## B1 TiC
DFT (PBEsol) results
atomic volume: 9.9 Å^3/atom
experiment: volume = 10.13 Å³/atom (diffraction)